Simulation summary

Formula & Symmetry & System & Method & Computed band gap [eV] & experiment \\
\hline
α-Cr2O3 & - & - & GGA-PBE & 1.6 & band gap = 3.35 eV \\
melilite-type CdSr2Ge2OS6 & - & - & optB86b-vdW & 2.3 & band gap = 3.13 eV (powder, 295 K, diffuse reflectance) \\
SnF4 & I4/mmm & - & HSE & 5.7 & - \\
InKS2 & C2/c & - & revTPSS & 2.4 & - \\
CuLaOTe & P4/nmm & - & PBE0 & 3.0 & band gap = 2.4 eV (powder, optical measurement) \\
CdLi2GeS4 & Pmn21 & at the r2SCAN geometry & LC-ωPBE & 8.5 & band gap = 3.1 eV (powder, diffuse reflectance) \\
CuLa3O2S3 & Pnma & at the r2SCAN geometry & an optimally tuned hybrid with spin-orbit coupling & 2.2 & - \\
NaAsS2 & P21/c & - & OFR2 & 1.3 & band gap = 2.23 eV \\
monoclinic NaSbS2 & - & at the r2SCAN geometry & G₀W₀@r2SCAN & 2.0 & optical gap = 1.73 eV (at room temperature, by diffuse reflectance, on a powder) \\
demicheleite-(Cl) (BiSCl) & Pnma & on the r2SCAN+rVV10 structure & G₀W₀@r2SCAN, plus r2SCAN's shift by spin-orbit coupling & 2.2 & band gap = 1.89 eV (SbSI type) \\
ZnY2BaO5 & Pnma & - & r2SCAN+rVV10 & 3.6 & - \\
ScSI & Pmmn & based on the r²SCAN-rVV10 crystal structure & HSE & 2.6 & - \\
NaGe3P3 & Pmc21 & at the r2SCAN geometry & G₀W₀@r2SCAN & 2.0 & optical gap = 2.06 eV (at an unstated temperature, by diffuse reflectance) \\
CaB3O3(OH)5·4H2O & P21/c & - & B3LYP & 6.9 & - \\
stibnite Sb2S3 & - & based on the r²SCAN-rVV10 crystal structure & r2SCAN0 & 2.6 & band gap = 1.72 eV (orthorhombic, 298 K, direct) \\
monoclinic Ga2O3 & - & at the r2SCAN geometry & G₀W₀@PBE & 4.4 & band gap = 4.9 eV (bulk) \\
Pb2O3 & P21/c & - & r2SCAN0 & 3.0 & - \\
CuSr2O2Br2 & I4/mmm & - & PBE0 & 3.5 & - \\
OsO2 & P42/mnm & - & HSE06+D3 & 0.4 & - \\
B1 SmTe & - & explicit 4f valence electrons, structure from r²SCAN+U & PBEsol with Hubbard-I f levels & 0.8 & band gap = 0.63 eV \\
LiH3Se2O6 & Pc & at the r2SCAN geometry & G₀W₀@r2SCAN, plus r2SCAN's shift by spin-orbit coupling & 7.3 & optical gap = 4.9 eV (single crystal, 298 K, approximate value, optical absorption edge) \\
Mo4Y2O15 & P21/c & at the r2SCAN geometry & DD-r2SCANH with spin-orbit coupling & 6.2 & optical gap = 3.5 eV (roughly, from a Tauc plot for an indirect gap, at an unstated temperature, by diffuse reflectance, on a powder) \\
rock-salt SrO & - & at the r2SCAN geometry & G₀W₀@r2SCAN & 5.6 & band gap = 5.8 eV \\
double perovskite WMgBa2O6 & Fm-3m & - & r²SCAN & 3.3 & - \\